First-principles data

Calculations on CaMg5Sn6 (space group C2/m) with MACE-MPA-0 (machine-learned potential) (remark: doubtful; without LO-TO splitting) yield a highest zone-center phonon frequency of 190 cm-1.
Calculations on the (1 1 1) surface plane of cesium hexabromouranate(IV) (space group Fm-3m) (6.4 Å thick film) with DFT (r2SCAN) (remark: doubtful: the run may have ended in a false, metastable or unconverged electronic or spin state) yield a net magnetic moment of 0.0 μB/atom.
Calculations on CuCo3Al2 (space group P4/mmm) with DFT (PBEsol) yield a density of states within about 0.4 eV of the Fermi level of 0.923 states/eV per atom, a spin polarisation near the Fermi level of -29.26 %, a shear modulus (Hill average) of 106.4 GPa, a Young's modulus (Hill average) of 270.3 GPa, an elastic constant C11 of 274.8 GPa and an elastic constant C12 of 154.3 GPa.
With MS0, we obtain for Ca6PtO8 (space group Fm-3m) a median energy of the optical transitions of 8.714 eV.
Calculations on the (0 1 0) surface plane of BiOsSe (space group P21/c) (6.4 Å thick film) with rev-vdW-DF2 yield a calculated smallest direct gap of 0.238 eV.
With r2SCAN+rVV10, we obtain for a neutral As-on-S antisite defect (AsS) in LaAsS (space group Pnma) (48-atom supercell) a net spin moment of the cell of 1 μB and a largest spin moment on one atom of 0.435 μB.
With hybrid DFT (HSE06), we obtain for VLi6SbO8 (space group P2) a volume of 9 Å³/atom.
Calculations on a neutral Ti vacancy (VTi) (site 1 of 2) in TaTi4Hf3N8 (space group R-3m) (32-atom supercell) with hybrid DFT (HSE06) yield a density of states within about 0.4 eV of the Fermi level of 0.248 states/eV per atom.
Calculations on a neutral P-on-Ga antisite defect (PGa) (next to 4 As) in Al5Ga2PAs6 (space group Cm) (28-atom supercell) with DFT (PBEsol) yield a calculated widest gap near the Fermi level of 0.444 eV and a calculated gap between filled and empty levels of 0.087 eV.
Calculations on a neutral Co vacancy in Co3GaAl3 (space group R-3m) (28-atom cell) with DFT (PBEsol) yield a density of states within about 0.4 eV of the Fermi level of 0.501 states/eV per atom, a spin polarisation near the Fermi level of 5.89 %, a net spin moment of the cell of 1.69 μB and a largest spin moment on one atom of 0.257 μB.
With DFT (r2SCAN), we obtain for the (100) surface of CaHOF (space group Pmn21) (10.6 Å film) an ionization energy of 6.1 eV.
Calculations on Ir7Co3Fe2 (space group Cmmm) with PET-OMat-S (machine-learned potential) yield a bulk modulus of 208 GPa.
Calculations on Ag4RuY5 (space group P4/mmm) with DFT (PBEsol) yield a formation energy of -0.3 eV/atom.
Calculations on Zr12ON3 (space group P312) with MACE-MPA-0 (machine-learned potential) yield a volume of 18 Å³/atom.
With hybrid DFT (HSE06), we obtain for the (0 0 1) surface plane of Au3Pd2Ca2 (space group C2/m) (6.4 Å thick film) a work function of 4.2 eV.
With HLE17, we obtain for a neutral Hf vacancy (VHf) in a sheet of Ti2HfTe6 (36-atom supercell) a work function of 6.3 eV.
With DFT-LDA, we obtain for the (100) surface of Ca2MoO5 (space group C2) (12.9 Å film) an electron affinity of 2.9 eV.
Calculations on the (0 0 1) surface plane of GaAu6Mg5 (space group Immm) (6.9 Å thick film) with DFT (r2SCAN) yield a work function of 4.1 eV.
Calculations on a neutral Zn-on-P antisite defect (ZnP) (4-fold site) in Zn2Cu2Ca3P4 (space group P-3m1) (44-atom supercell) with DFT-LDA (remark: doubtful) yield a net spin moment of the cell of 0.000 μB and a largest spin moment on one atom of 0.000 μB.
With DFT (PBEsol), we obtain for Ga substituting for Mg (next to 3 S and 1 Te) in MgZn3S2Te2 (space group P3m1) (1 in 6) a calculated gap between filled and empty levels of 0.000 eV.
Calculations on the (11-20) surface plane of ordered Sr0.5Ca0.5AuSn (space group P-3m1) (9.6 Å thick film) with DFT (PBEsol) yield a calculated band gap of 0.0 eV.
Calculations on Ru substituting for Au in A15 Ta3Au (space group Pm-3n) (1 in 8) with PET-MAD-S 1.6 (machine-learned potential) yield a substitution energy of -0.7 eV.
Calculations on an Al-on-Ni substitution (AlNi) in Ni2Si3 (space group P63/mmc) (1/12 substitution) with hybrid DFT (HSE06) yield a density of states within about 0.4 eV of the Fermi level of 0.218 states/eV per atom.
Calculations on Sb2SeTe2 (space group C2/m) with SevenNet-l3i5+D3(BJ) (machine-learned potential) yield a bulk modulus of 32 GPa. Experiment gives Sb2SeTe2 (R-3m) a bulk modulus of 44 GPa (powder, high-pressure X-ray diffraction).
Calculations on a S-on-Se substitution (SSe) in a sheet of AgScP2Se6 (1/18 substitution) with DFT (r2SCAN) yield a lattice constant a of 6.481 Å, a height between the outermost atoms of 3.556 Å, a mean distance from the doped site to its nearest neighbour of 2.028 Å and a change in area per atom of -0.488 %.
With MACE-MPA-0 (machine-learned potential), we obtain for Ni5Fe4Y2La (space group C2) a shear modulus (Hill average) of 46.39 GPa, a Young's modulus (Hill average) of 121.6 GPa, a highest zone-centre vibration of the computed cell of 241.0 cm⁻¹, an energy of mixing from LaY2Ni9 and LaY2Fe9 in the R-3m structure of 36.07 meV/atom, a Poisson's ratio (Hill average) of 0.310 and a longitudinal speed of sound in a polycrystal of 4.745 km/s.
With DFT (PBEsol), we obtain for a Hg-on-In substitution (HgIn) (6-fold site) in Sn3In7 (space group P63mc) (1/28 substitution) a lattice constant a of 10.23 Å, a lattice constant c of 5.869 Å, a mean distance from the doped site to its 6 nearest neighbours of 2.940 Å and a change in volume per atom of -0.423 %.
With DFT (PBEsol), we obtain for a Sc-on-Mg substitution (ScMg) in post-perovskite magnesium metasilicate (1/6 substitution) a net spin moment of the cell of 0.958 μB and a largest spin moment on one atom of 0.504 μB.
With r2SCAN+rVV10, we obtain for a neutral Ni vacancy (VNi) (6-fold site) in Ni5AgTe8 (space group I-4m2) (supercell size: 28 atoms, reference: pure elements) (remark: doubtful: it includes the strain energy of another functional's geometry) a formation energy of 1.4 eV.
With PBEsol+DMFT, we obtain for a S-on-N substitution (S_N) (site 4 of 4) in VNb4Ta2N7 (space group P-6m2) (3.57% S-doped) a largest lasting moment of a d shell in the paramagnet of 0.097 μB and a largest instantaneous moment of a d shell of 1.714 μB.
Calculations on a neutral native F interstitial (F_i) in GaSnNaF6 (space group P312) (supercell size: 27 atoms, reference: pure elements) with DFT (r2SCAN) yield a formation energy of -1.6 eV.
With r2SCAN+SOC, we obtain for the (0 0 1) surface plane of RhTi3 (space group Cmcm) (13.1 Å thick film) a density of states within about 0.2 eV of the Fermi level of 1.051 states/eV per atom.